DFT results

According to Vashishta (force field), zinc-blende indium(III) phosphide [F-43m] (+1.6% uniaxial deformation along [110]) has a volume of 25 Å3/atom. Experiment gives unstrained InP (F-43m) a volume of 25.03 Å³/atom (diffraction).
At the GW (G0W0 from r²SCAN) level, NaLi5Br2I4 [Cmmm] shows a computed VBM–CBM gap of 6.3 eV.
According to BEEF-vdW, AgMnSe2 [I-42d] (remark: not the ground state) has a formation energy per atom of -0.3 eV/atom.
At the WC level, perovskite Ti3AlC (under biaxial strain of +1.2% in the (001) plane) (remark: without LO-TO splitting) shows a maximum zone-center phonon frequency (no LO-TO splitting) of 724 cm⁻¹.
According to HSE06, LaNi2B2C [I4/mmm] (remark: without LO-TO splitting) has a maximum zone-center phonon frequency (no LO-TO splitting) of 1291 cm⁻¹.
At the PET-MAD-S 1.6+D3(BJ) (machine-learned potential) level, ordered In0.375Ga0.625Se0.625S0.375 [P3m1] (at 4 GPa) shows a frequency of the lowest Γ-point optical mode (negative values denote imaginary frequencies) of 18.89 cm⁻¹.
At the HSE06 level, HfZrTiN3 [P6_3mc] (remark: doubtful: it includes the strain energy of another functional's geometry) shows a formation energy per atom of -1.7 eV/atom.
At the evGW@r²SCAN level, In4AlPAs4 [Imm2] (at 4.5 GPa) shows a computed VBM–CBM gap of 1.4 eV.
At the vdW-DF2 level, Hf2TiRu3Fe3Ge3 [Imm2] shows a formation energy per atom of -0.3 eV/atom.
According to r²SCAN, KLi2LaP2 [P-3m1] has a formation energy per atom of -1.1 eV/atom.
According to r²SCAN+D3(BJ)-ATM, Li2Ca4PNSe2 [I4/mmm] has a static dielectric constant κ of 38.
At the EAM (force field) level, L12 PtPd3 (under biaxial strain of -3% in the (001) plane) shows a volume of 14 Å3/atom.
According to PBEsol, BeCu2Br4 [I-42m] has a formation energy per atom of -0.7 eV/atom.
At the r²SCAN level, Ag2HgPbTe4 [I-42m] shows a volume of 35 Å3/atom.
At the MACE-MPA-0 (machine-learned potential) level, ZrNbCO [P4/mmm] shows a formation energy per atom of -1.5 eV/atom.
At the HSE06+BSE level, SrSbBiO6 [P312] shows a binding energy of the lowest zero-momentum exciton of 0.918 eV and an energy of the first bright exciton of 2.865 eV.